[rVV10] Pd3SeS5 [P3m1]: bulk modulus = 59 GPa
[r2SCAN+rVV10] Rb4Li2BiSb [Amm2]: electron effective mass = 0.16 m_e
[HSE06] Ni2Al [Cmc21], pressure: 5 GPa: lowest optical phonon at the zone centre (negative if imaginary) = 85.89 cm⁻¹
[r2SCAN] K2MgZnAu2Se4 [C222]: mean electronic relative permittivity = 5.111, long-wavelength refractive index (mean over directions) = 2.261
[PBEsol] Rh3Zn [P63/mmc], on the lattice of Cu3Zn: resistivity at 300 K = 21.4 μΩ cm
[PBEsol] CdHgO2 [P4/mmm]: calculated band gap = 0.00 eV
[rev-vdW-DF2] Mg4IrCu [I422]: density of states within about 0.2 eV of the Fermi level = 0.223 states/eV per atom
[r2SCAN+SOC] Ga2Al2P3Sb [P3m1] (remark: doubtful: it includes the strain energy of another functional's geometry): formation energy = -0.48 eV/atom
[r2SCAN] YPt3P [P4mm], -1% equibiaxial strain in (001): lowest optical phonon at the zone centre (negative if imaginary) = 75.80 cm⁻¹
[PBEsol] Nb2WB6 [R-3m]: formation energy = -0.58 eV/atom
[HSE06] NiSnF6 [R-3], pressure: 10 GPa: volume = 11.2 Å³/atom [experiment: NiSnF6 (R-3) at ambient pressure: volume 13.18 Å³/atom (diffraction)]
[LDA] CuAgGa2Se2Te2 [P1] (remark: doubtful: the gap is so narrow that the bands may be crossed or inverted): calculated smallest direct gap = 0.084 eV
[r2SCAN] MgAgCl3 [R-3], +4.5% (0001) biaxial strain, out-of-plane dimension fixed: energy relative to the unstrained cell = 20.29 meV/atom, mean in-plane stress, positive in tension = 2.607 GPa
[vdW-DF-C09] Cu2Zn3 [R-3m]: density of states within about 0.2 eV of the Fermi level = 0.209 states/eV per atom
[DD-r2SCANH] Sn4Se7S [R3m]: calculated band gap = 1.35 eV
[PBEsol] Mg2ZnAl [P63/mmc]: bulk modulus = 50 GPa
[PBEsol] K3Au2I [P4/mmm] (remark: without LO-TO splitting): highest zone-center phonon = 140 cm-1
[r2SCAN] InGa3Al2N6 [P3m1]: lowest optical phonon at the zone centre (negative if imaginary) = 68.18 cm⁻¹, mean lattice thermal conductivity at 300 K = 82.50 W/(m K), lattice thermal conductivity across the c axis at 300 K = 105.6 W/(m K), mean lattice thermal conductivity at 300 K with a single isotope of each element = 86.58 W/(m K)
[PBEsol] Cd2Sn2SSe2Te [Pmm2]: volume = 24.7 Å³/atom
[r2SCAN+rVV10] Sn3Ge8Pb [P3m1], -2.25% equibiaxial strain in (11-20): energy relative to the unstrained cell = 11.63 meV/atom, mean in-plane stress, positive in tension = -2.981 GPa
[HSE06] KCuS [Cmcm]: calculated smallest direct gap = 1.624 eV, hole mass (harmonic mean over directions) = 0.369 m_e
[HISS+SOC] SrIrGe2 [R-3m], fixed SrNiGe2 cell: calculated band gap = 0.00 eV
[LDA] ZrSSe [P21/m] (remark: doubtful: the gap is so narrow that the bands may be crossed or inverted): calculated band gap = 0.13 eV [experiment: ZrSSe (alloy, P-3m1): band gap 1.32 eV (optical absorption)]
[r2SCAN] La2Sc3In2N7 [R3m] (remark: doubtful): static dielectric constant = 84.0